We ran HSE06 on GeTa2C2Sn in I-4m2 and found that its average volume per atom is 17 Å³/atom. When D019 Fe3Ga (-2% uniaxial strain along [0001]) is calculated with LDA, the average volume per atom is 11 Å³/atom. In experiments on unstrained Fe3Ga (Pm-3m), the volume is 12.45 Å³/atom (diffraction). We ran PBEsol on LaPtGeN in P4/nmm and found that its average volume per atom is 17 Å³/atom. When MnCo4Pt in P2/m (+3% uniaxial strain along [100]) is calculated with PBEsol, the average volume per atom is 12 Å³/atom.